Calculated properties

According to optB88-vdW, Nb₃Ag in #223 has a volume of 18.0 Å³/atom.
According to PET-OMat-S (machine-learned potential), ordered Ga₀.₅Al₁.₅BN₃ in #156 (10 GPa) has a volume of 8.9 Å³/atom.
According to CHGNet 0.3.0 (machine-learned potential), Al₆NP₄As in #156 (2 GPa) has a volume of 18.9 Å³/atom.
According to MACE-MPA-0 (machine-learned potential), GeSe2 in P41212 has a volume of 28.4 Å³/atom.
At the PBEsol level, Rh2CoPb in I4/mmm shows a volume of 14.9 Å³/atom.
According to r²SCAN, Ruddlesden–Popper Sr3Ti2O7 in I4/mmm has a volume of 13.0 Å³/atom. In the lab, it shows a volume of 12.92 Å³/atom (diffraction).
At the PET-OMAD-S (machine-learned potential) level, Ag2CdGeSSe3 in Amm2 shows a volume of 24.8 Å³/atom.
At the AM05 level, PtCu₅ in #65 (5 GPa) shows a volume of 11.6 Å³/atom.